Simulation summary

According to DFT (PBEsol), Sr2SbNbO6 in Amm2 has a theoretical density of 5.475 g/cc, an average nearest-neighbor distance of 2.058 Å, a unit cell dimension a of 5.840 Å, a b-axis lattice constant of 4.016 Å, a c of 12.57 Å and a ⟨dNN⟩ (Sr site, 5-fold coordination) of 2.619 Å. At the r2SCAN meta-GGA level, Mg3CdZn4O8 in Pm (-1.2% biaxial strain in the (001) plane) shows a mean atomic volume of 12.2 A^3/atom. At the vdW-DF2 level, antifluorite K2O shows a mean atomic volume of 23.1 A^3/atom. Measurements on it find a volume of 22.22 Å³/atom (diffraction). According to rSCAN, an isolated sheet of Hf3SnSe4Te4 (remark: doubtful) has a density of states within about 0.2 eV of the Fermi energy of 0.211 states/eV per atom. At the r2SCAN meta-GGA level, WAs2 in C2/m shows a density of states within about 0.2 eV of the Fermi energy of 0.373 states/eV per atom. At the DFT (PBEsol) level, TiTaNb5N7 in Cm shows a density of states within about 0.4 eV of the Fermi energy of 0.414 states/eV per atom. According to DFT-LDA, Cs2SnI6 in Fm-3m (+1% [001] uniaxial strain) has a mean atomic volume of 40.5 A^3/atom. When unstrained Cs2SnI6 (Fm-3m) is measured, the volume is 43.67 Å³/atom (293 K, diffraction). According to DFT (PBEsol), rock-salt LuS in Fm-3m (remark: without LO-TO splitting) has a maximum zone-center phonon frequency (no LO-TO splitting) of 293 cm⁻¹. At the WC level, PtNiCu2 in C2/m (P = 1.5 GPa) shows a theoretical E_gap of 0.00 eV. At the WC level, Sc2GaN3 in P-3m1 shows a me* of 0.40 m0. At the DFT (PBEsol) level, Sn5C7Si4 in P3m1 shows a formation energy per atom of 0.84 eV/atom. At the DFT (PBEsol) level, a sheet of TlGaS2 shows an average nearest-neighbor distance of 2.469 Å, a geometric thickness (center to center of the outermost atoms) of 4.982 Å, a unit cell dimension a of 3.740 Å and a ⟨dNN⟩ (S site, 3-fold coordination) of 2.469 Å. At the DFT (PBEsol) level, Bi2FeAlO6 in R3 (+1.5% [0001] uniaxial strain) (remark: not the ground state) shows a unit cell dimension a of 5.462 Å, a c of 13.76 Å, a theoretical density of 8.362 g/cc, an average nearest-neighbor distance of 1.993 Å, a shortest bond length from O to its first coordination sphere of 1.884 Å and a maximum first-shell O–neighbour separation r_max of 1.982 Å. At the PBE+D3(BJ) level, chalcopyrite CuAlS2 in I-42d (with the lattice vectors of CuGaS2) shows a theoretical E_gap of 1.60 eV. When unstrained CuAlS2 (I-42d) is measured, the band gap is 3.5 eV (optical absorption and thermoreflectance). According to PBE0, Y2Sc3InN6 in C2/m has a theoretical direct band gap of 3.181 eV. At the PET-MAD-S 1.6 (machine-learned potential) level, Ta2W3MoN6 in Amm2 shows a softest optical mode frequency at q = 0 (negative if unstable) of 92.94 cm⁻¹.